DFT results

According to DFT-PBEsol, trigonal Cd$_{2}$SeTe (P3m1) has an a-axis length of 4.450 Å and a c of 7.284 Å.
According to DFT-PBEsol, a substitutional N impurity at the C site (NC) (site 2 of 3) in rhombohedral Ti$_{8}$C$_{5}$ (R$\bar{3}$m) (1 in 20) has an a-axis length of 6.065 Å, a c of 14.72 Å, an average nearest-neighbor distance at the 6-coordinate dopant site of 2.131 Å and a change in average atomic volume of -0.356 %.
According to DFT-PBEsol, tarbuttite (HZn$_{2}$PO$_{5}$) has an a-axis length of 5.503 Å, a b lattice parameter of 5.673 Å and a c of 6.518 Å. In the lab, HZn2PO5 (P-1) shows a = 5.554, b = 5.699, c = 6.473 Å (powder X-ray diffraction, on the paper's own axes).
According to DFT-PBE, V substituting for Ti in Ti2CGe MAX phase (P63/mmc) (1 in 16) has an a-axis length of 3.080 Å, a c of 12.99 Å, an average nearest-neighbor distance at the 3-coordinate dopant site of 2.070 Å and a change in average atomic volume of -0.837 %.
According to DFT-PBEsol, a substitutional Ge impurity at the Al site (GeAl) (site 4 of 4) in rhombohedral Al$_{4}$P$_{3}$Sb (R3m) (1 in 16) has an a-axis length of 3.992 Å, a c of 38.99 Å, an average nearest-neighbor distance at the 4-coordinate dopant site of 2.436 Å and a change in average atomic volume of 0.132 %.
According to DFT-PBEsol, a substitutional Ge impurity at the Al site (GeAl) in cubic RuCoAl$_{2}$ (Fm$\bar{3}$m) (1 in 16) has an a-axis length of 5.814 Å, an average nearest-neighbor distance at the 8-coordinate dopant site of 2.492 Å and a change in average atomic volume of -0.015 %.
At the DFT-r2SCAN level, monoclinic Sc$_{2}$AlN$_{3}$ (P2$_{1}$/m) shows an a-axis length of 4.433 Å, a b lattice parameter of 4.410 Å and a c of 6.829 Å.
According to DFT-r2SCAN, a substitutional F impurity at the O site (FO) (3-fold site) in orthorhombic ZrO$_{2}$ (Pca2$_{1}$) (1 in 16) has an a-axis length of 5.285 Å, a b lattice parameter of 5.086 Å, a c of 5.131 Å, an average nearest-neighbor distance at the 3-coordinate dopant site of 2.239 Å and a change in average atomic volume of 0.850 %.
At the DFT-PBEsol level, cubic GaF$_{3}$ (Pm$\bar{3}$m) shows an a-axis length of 3.821 Å, a density of 3.771 g/cm3, an average nearest-neighbor distance of 1.911 Å and an average distance between Ga and its 6 nearest neighbours of 1.911 Å. Experimentally, GaF3 (rhombohedral, R-3c) has a density of 4.47 g/cm³.
According to DFT-r2SCAN, a substitutional Cd impurity at the In site (CdIn) in trigonal InGaAlAs$_{3}$ (P3m1) (1 in 4) has an a-axis length of 4.083 Å, a c of 10.19 Å, an average nearest-neighbor distance at the 4-coordinate dopant site of 2.597 Å and a change in average atomic volume of -0.435 %.
At the DFT-PBEsol level, orthorhombic Ti$_{2}$SeS (Imm2) shows an a-axis length of 3.296 Å, a b lattice parameter of 6.560 Å, a c of 5.711 Å, a density of 5.561 g/cm3, an average nearest-neighbor distance of 2.496 Å and a minimum interatomic distance of 2.492 Å.
At the DFT-PBEsol level, Pd substituting for Ag (12-fold site) in Ag3Au2InSn2 (Pm) (8.33% Pd) shows an a-axis length of 5.640 Å, a b lattice parameter of 4.181 Å, a c of 6.789 Å, an average nearest-neighbor distance at the 12-coordinate dopant site of 2.957 Å and a change in average atomic volume of -1.030 %.
At the DFT-r2SCAN level, a substitutional Mn impurity at the Cu site (MnCu) in stannite-type Cu$_{2}$HgSnSe$_{4}$ (25% Mn) shows an a-axis length of 5.931 Å, a c of 11.67 Å, an average nearest-neighbor distance at the 4-coordinate dopant site of 2.535 Å and a change in average atomic volume of 3.925 %.
According to DFT-PBE, trigonal Cu$_{2}$AlGaO$_{4}$ (P$\bar{3}$m1) has an a-axis length of 2.951 Å and a c of 11.50 Å.
At the DFT-PBEsol level, a substitutional Se impurity at the Sb site (SeSb) in trigonal Ga$_{3}$PAsSb (P3m1) (1 in 4) shows an a-axis length of 4.061 Å, a c of 9.906 Å, an average nearest-neighbor distance at the 4-coordinate dopant site of 2.563 Å and a change in average atomic volume of -0.564 %.
According to DFT-PBEsol, MnP-type NiSi has an a-axis length of 5.119 Å, a b lattice parameter of 3.350 Å and a c of 5.508 Å. Experiment gives it a = 5.178, b = 3.331 Å (orthorhombic Pnma, Pnma setting, powder XRD, on the paper's own axes).